Simulation summary

At the rSCAN level, GeHfO8TiZr in I-4 ((001) in-plane biaxial strain of +3%, no out-of-plane cell relaxation) shows a theoretical direct band gap of 3.471 eV.

According to PBEsol, zircon-type O4PY (under +2.25% shear between [100] and [001]) has a theoretical direct band gap of 6.058 eV. Experimentally, unstrained O4PY (I41/amd) has an optical gap of 8.55 eV (powder, 7 K, exciton peak in VUV luminescence excitation spectrum).

According to LAK, BaSe6Sn2Sr in Imm2 (remark: doubtful: the gap is so narrow that the bands may be crossed or inverted) has a theoretical direct band gap of 0.142 eV.

At the PBE level, NaNCO in R3m shows a theoretical direct band gap of 4.594 eV.

According to LDA, Cd4Se3Te in Pmm2 (lattice parameters set to Hg4Se3Te values) has a theoretical direct band gap of 0.203 eV.

According to HSE06, GeSe in Fm-3m (lattice parameters set to SnSe values) has a theoretical direct band gap of 0.746 eV. As measured, unstrained GeSe (Pnma) has a smallest direct gap of 1.15 eV (single crystal, room-temperature absorption).

At the r2SCAN level, KLaO6Ti2 in P4/mmm (+2.4% (001) biaxial strain) shows a theoretical direct band gap of 2.420 eV.

According to AM05, Sn2GeSiO8 in P-4m2 has a theoretical direct band gap of 1.826 eV.

According to rev-vdW-DF2, Mo2SSe3 in Pmn21 (-1.6% (001) biaxial strain) has a theoretical direct band gap of 1.082 eV.

According to HSE03, 2H-CuInO2 in P63/mmc has a theoretical direct band gap of 2.370 eV.

According to PBEsol, AlBN2 in P3m1 has a theoretical direct band gap of 5.005 eV.

At the HSE06 level, H2HgO4Si in Pm shows a theoretical direct band gap of 2.729 eV.

According to GLLB-SC, delafossite CuRhO2 in R-3m (+0.8% uniaxial strain along [1-100]) has a theoretical direct band gap of 2.000 eV.

According to GW (G0W0@PBE), CdHgS3Zn in P3m1 has a theoretical direct band gap of 1.158 eV.

According to LAK, K2NbO6Ta in R3m has a theoretical direct band gap of 2.742 eV.

According to LDA, α-F2HK in I4/mcm (-1.5% [110] uniaxial strain) has a theoretical direct band gap of 6.894 eV.

At the HSE06@PBE level, AgClInP in P3m1 ((10-10) in-plane biaxial strain of +4.5%, no out-of-plane cell relaxation) shows a theoretical direct band gap of 1.202 eV.

According to HSE06@PBE, BaO6PbSn2 in P4/mmm (+1.6% (001) biaxial strain) has a theoretical direct band gap of 2.819 eV.

At the PBE level, Cd2Zn6SeS5Te2 in Cmm2 (+2% biaxial strain in the (001) plane, other dimensions held) shows a theoretical direct band gap of 0.784 eV.

According to HSE06@PBE, wurtzite MgO in P63mc has a theoretical direct band gap of 5.066 eV. Experimentally, MgO (Fm-3m) has a band gap of 7.6 eV.

According to PBEsol, an ultrathin sheet of GaS (lattice parameters set to GaSe values) has a theoretical direct band gap of 1.694 eV.

At the rev-vdW-DF2 level, CdZnSe2 in P3m1 shows a theoretical direct band gap of 0.485 eV. In experiments on CdZnSe2 (alloy, F-43m), the band gap is 2.1 eV (experimental value quoted from Adachi's 2009 compilation).

At the revPBE level, HfO7SnSr3 in I4mm shows a theoretical direct band gap of 3.435 eV.

At the HSE06@PBE level, Cd3Se2Te2Zn in Amm2 (-1.2% [001] uniaxial strain) shows a theoretical direct band gap of 1.205 eV.